Computed values

wurtzite ZnTe (P63mc), (11-20) facet, film thickness 8.6 Å
functional: DFT-LDA
electron affinity: 3.5 eV
experimental value: ZnTe (F-43m): electron affinity 3.53 eV

MgCdS2 (P3m1), (11-20) surface, 6.0 Å film
functional: r²SCAN+D4
electron affinity: 3.4 eV

hexagonal diamond Sn (P63/mmc), (0001) facet, H-terminated 7.7 Å slab
functional: GGA-PBE
electron affinity: 4.6 eV

low cristobalite (SiO2), (001) facet, film thickness 7.1 Å
functional: HSE06 hybrid DFT
electron affinity: 4.2 eV
experimental value: SiO2 (amorphous): electron affinity 0.9 eV (298 K)

NbS2I2, sheet
functional: GGA-PBEsol
electron affinity: 4.0 eV

Cd5S3Se2 (I-4m2), (100) facet, film thickness 8.4 Å
functional: r2SCAN meta-GGA
electron affinity: 4.2 eV

LiBiCl4 (C2/m), sheet, 2-layer
functional: PBE+D3
electron affinity: 4.4 eV

PbI2, sheet
functional: GGA-PBEsol
electron affinity: 3.9 eV

BiSbTe3 (R3m), sheet, 2-layer
functional: PBEsol+D3(BJ)
electron affinity: 4.5 eV

R-Nb2O5 (C2/m), (100) surface, 12.9 Å film
functional: HSE06@PBE
electron affinity: 3.6 eV
experimental value: Nb2O5 (phase not stated): electron affinity 4.25 eV (from conduction band minimum versus vacuum)

BeZnO2 (I-42d), (110) facet, film thickness 6.0 Å
functional: DFT-LDA
electron affinity: 3.9 eV

H4MgMnO4, sheet
functional: GGA-PBEsol
remark: not the ground state
electron affinity: 1.4 eV

In2CS (R3m), (11-20) facet, film thickness 3.8 Å
functional: DFT-LDA
electron affinity: 4.5 eV

ScGaAlN3 (Imm2), (010) facet, film thickness 6.5 Å
functional: RPBE
electron affinity: 2.3 eV

MoS2, sheet
functional: GGA-PBEsol
electron affinity: 4.1 eV

ScAlO3 (C2/m), (001) facet, film thickness 5.8 Å
functional: GGA-PBE
electron affinity: 3.1 eV

corundum (Al2O3), (0001) facet, film thickness 8.7 Å
functional: r2SCAN meta-GGA
electron affinity: 1.3 eV
experimental value: Al2O3 (amorphous): electron affinity 3 eV

Ga3Al2P4As (Cm), (010) facet, film thickness 7.8 Å
functional: GGA-PBE
electron affinity: 4.1 eV

SiGe (P3m1), (11-20) surface, 7.9 Å film, hydrogen-capped
functional: HSE03
electron affinity: 3.2 eV

PbSnSe2 (P4/nmm), (100) facet, film thickness 8.7 Å
functional: SCAN
electron affinity: 3.6 eV

Cd3SSeTe (Imm2), (010) facet, film thickness 11.1 Å
functional: HSE06@PBE
electron affinity: 4.2 eV

tetragonal HfO2, (100) facet, film thickness 7.2 Å
functional: PW91
electron affinity: 2.1 eV
experimental value: HfO2 (phase not stated): electron affinity 2.5 eV

CdHgSSe (P3m1), (11-20) facet, film thickness 8.6 Å
functional: vdW-DF-cx
electron affinity: 4.5 eV

SrCaPCl (P4/mmm), (110) facet, film thickness 6.1 Å
functional: GGA-PBEsol
electron affinity: 2.6 eV

GeSiO4 (C2221), (110) facet, film thickness 15.0 Å
functional: GGA-PBE
electron affinity: 4.4 eV

BiInSb2Te6 (Cm), sheet, 1L
functional: PBE+D3(BJ)
remark: doubtful
electron affinity: 4.6 eV

ZrSSe (P3m1), sheet, 5-layer
functional: r²SCAN+rVV10
remark: doubtful
electron affinity: 5.6 eV

SrCO3 (Pnma), (110) facet, film thickness 5.6 Å
functional: PBE0@PBE
electron affinity: 1.7 eV

SnBiSbTe4 (R3m), sheet, 2-layer
functional: rev-vdW-DF2
remark: doubtful
electron affinity: 4.6 eV

SnSb2Te4 (R-3m), sheet, 2-layer
functional: r2SCAN meta-GGA
electron affinity: 4.2 eV

Sn2GeSi (P3m1), (11-20) facet, H-terminated 8.6 Å slab
functional: GGA-PBEsol
electron affinity: 3.5 eV

Ca3CdO4 (P4/mmm), (110) facet, film thickness 9.5 Å
functional: r2SCAN meta-GGA
electron affinity: 1.9 eV